Computed values

[r2SCAN] In₅CuSe₄S₄ (No. 111): energy of formation = -0.68 eV per atom
[r2SCAN] BiRh₂₃Nb₈ (No. 123): net moment = 0.00 μB per atom
[r2SCAN] Cu₃V₂Sb₄ (112̄0) surface (No. 194): work function = 4.56 eV
[r²SCAN+rVV10] Cd₄Ag₇LiSi₄Te₈Se₈ (No. 1): energy of formation = -0.35 eV per atom
[PBEsol] InHo (No. 221): volume = 24.9 Å³ per atom [lab value: volume 26.88 Å³/atom (diffraction)]
[r2SCAN] Y2GaSe (Cmcm), neutral Ga vacancy, Ga-rich: defect formation energy = 2.64 eV
[r2SCAN] Y₁₃Gd₃O₂₄ (No. 1): density = 5.54 g/cm³, energy above competing phases = 1 meV/atom, cohesive energy = 7.19 eV/atom
[the study of a defect (r²SCAN+rVV10, against HSE06's band edges)] monoclinic GaTe (C2/m), interstitial Al: defect's formation energy in mid-gap, under the growth that favours it = 2.28 eV, interstitial's formation energy in mid-gap, from its element = 2.17 eV